{"compound": "LaMn2Sn2", "space_group": "I4/mmm", "method": "PBEsol", "remark": "not the ground state", "formation energy [eV/atom]": -0.20}
{"compound": "CdTiO3", "space_group": "Pnma", "system": "+0.8% uniaxial strain along [001]", "method": "GW (G0W0 from PBE)", "theoretical smallest direct gap [eV]": 3.605, "median energy of the optical transitions [eV]": 6.804, "experiment": "unstrained CdTiO3 (Pnma): band gap = 2.8 eV (powder, diffuse reflectance)"}
{"compound": "SrPtIn6", "space_group": "P4/mmm", "method": "MACE-MPA-0 (machine-learned potential)", "elastic constant C44 [GPa]": 16.93, "Poisson's ratio (Hill average)": 0.333, "longitudinal speed of sound in a polycrystal [km/s]": 3.084, "transverse speed of sound in a polycrystal [km/s]": 1.542, "elastic Debye temperature [K]": 171.8}
{"compound": "In3B2Sb5", "space_group": "I-4m2", "method": "r2SCAN+D3(BJ)", "remark": "doubtful: it includes the strain energy of another functional's geometry", "formation energy [eV/atom]": 0.23}
{"compound": "V2RhCo", "space_group": "P4/mmm", "method": "LDA", "density of states within about 0.2 eV of the Fermi level [states/eV per atom]": 1.169, "mean Fermi velocity [10⁵ m/s]": 3.137}
{"compound": "FeSn2", "space_group": "Fmmm", "method": "PBEsol", "density of states within about 0.4 eV of the Fermi level [states/eV per atom]": 0.546, "largest spin moment on one atom [μB]": 1.661, "experiment": "FeSn2 (tetragonal, I4/mcm): ordered moment = 1.6 μB (for Fe, neutron diffraction)"}
{"compound": "Ni5Cu3", "space_group": "Cmmm", "method": "r2SCAN", "volume [Å³/atom]": 10.8}
{"compound": "SnGe2SiSe8", "space_group": "P-4", "system": "+1% biaxial strain in the (100) plane", "method": "HSE06", "theoretical band gap [eV]": 2.72}